First-principles data

Compound  Symmetry  Case  Theory  Remark  Cell volume per atom [Å3/atom]  expt.
ordered Sn<sub>0.25</sub>Ge<sub>0.125</sub>Si<sub>0.625</sub>  P-42m, No. 111  -  r2SCAN  -  24  -
ordered GaAs<sub>0.8</sub>Sb<sub>0.2</sub>  Imm2, No. 44  -  MS-B86bl  -  24  -
MoNb<sub>5</sub>N<sub>6</sub>  P-6m2, No. 187  -  MACE-MPA-0 (machine-learned potential)  -  11  -
ordered Mg<sub>0.5</sub>Cd<sub>0.5</sub>S  I-42d, No. 122  -  PET-MAD-S 1.6 (machine-learned potential)  -  24  -
Ti2PSe2  C2/m  -  HSE06+D3(BJ)  -  18  -
Eu2O2Se  P-3m1  -1% uniaxial strain along [11-20]  HSE06  -  18  -
RuRh<sub>4</sub>Al<sub>5</sub>  P4/mmm, No. 123  -  optB88-vdW  -  14  -
Hf<sub>2</sub>Ti<sub>2</sub>O  P4/mmm, No. 123  uniaxial strain ∥ [110]: +2%  PBEsol  -  16  -
LaCo<sub>2</sub>Ga<sub>2</sub>  I4/mmm, No. 139  -  MACE-MPA-0 (machine-learned potential)  -  18  -
CuSi2  P4/mmm  -  r2SCAN  -  14  -
YTlSSe  P-6m2, No. 187  uniaxial strain ∥ [0001]: -1.2%  LC-ωPBE  -  27  -
NaCaP  F-43m, No. 216  -  PET-OMat-S+D3(BJ) (machine-learned potential)  -  25  -
ordered AlAs<sub>0.2</sub>Sb<sub>0.8</sub>  Cm, No. 8  -  PBEsol  -  28  -
NbOCl<sub>2</sub>Br  C2/m, No. 12  -  PET-OMAD-S+D3(BJ) (machine-learned potential)  -  22  -
WMo<sub>2</sub>STe<sub>3</sub>Se<sub>2</sub>  Cm, No. 8  biaxially strained by +3% in the (001) plane  r2SCAN+rVV10  -  24  -
tetragonal SRO  I4/mcm, No. 140  uniaxial strain ∥ [001]: -2%  PBEsol  doubtful  12  unstrained SrRuO3 (Pnma): volume = 12.08 Å³/atom (diffraction)